First-principles data

When Al1 Br2 I1 (space group P6₃/mmc, hexagonal) is calculated with TPSS, the D(E) averaged from about 0.2 eV below to about 0.2 eV above E_F is 0.795 states/eV per atom.
We ran r2SCAN meta-GGA on intermetallic TiAuZn (space group P4mm, tetragonal) and found that its D(E) averaged from about 0.2 eV below to about 0.2 eV above E_F is 0.535 states/eV per atom, its spin polarization near E_F is 18.11 %, its highest spin moment of any atom is 0.816 Bohr magnetons, its polarization-averaged intraband plasma energy is 5.021 eV, its ω_p (basal plane) is 5.538 eV and its unscreened plasma frequency along c is 3.781 eV.
We ran r2SCAN+rVV10 on Sc3Pd2Au (space group P4/mmm) and found that its D(E) averaged from about 0.2 eV below to about 0.2 eV above E_F is 0.634 states/eV per atom.
We ran DFT-LDA on ZnAl5 (space group P-1) (remark: doubtful: the cells may differ in a second way, such as a distortion that only some of them made, so their differences needn't come from the stated change) and found that its D(E) averaged from about 0.2 eV below to about 0.2 eV above E_F is 0.362 states/eV per atom.
When intermetallic TiPd₂Sn (space group I4/mmm, tetragonal) is calculated with AM05, the D(E) averaged from about 0.2 eV below to about 0.2 eV above E_F is 0.532 states/eV per atom and the ⟨v_F⟩ is 2.839 10⁵ m/s.
In experiments on LuNi2B2C (I4/mmm), the plasma energy is 4 eV (single crystal), the plasma energy is 3.3 eV (in the basal plane, infrared reflectance) and the plasma energy is 4 eV (quoted from Bommeli et al. 1997). We ran r2SCAN meta-GGA on LuNi₂B₂C (lutetium nickel borocarbide) (space group I4/mmm, tetragonal) and found that its D(E) averaged from about 0.2 eV below to about 0.2 eV above E_F is 0.502 states/eV per atom, its polarization-averaged intraband plasma energy is 4.801 eV, its ω_p (basal plane) is 4.833 eV, its unscreened plasma frequency along c is 4.737 eV, its direction-averaged ρλ is 9.586 10⁻¹⁶ Ω m² and its in-plane ρ_0 × λ (⊥ c) is 9.747 10⁻¹⁶ Ω m².
When intermetallic SrLiCu₂ (space group R3̄m, rhombohedral) is calculated with sX-LDA (remark: doubtful), the D(E) averaged from about 0.2 eV below to about 0.2 eV above E_F is 0.310 states/eV per atom.
When SnIn2Te4 (space group R-3m) is calculated with DFT-LDA, the D(E) averaged from about 0.2 eV below to about 0.2 eV above E_F is 0.300 states/eV per atom.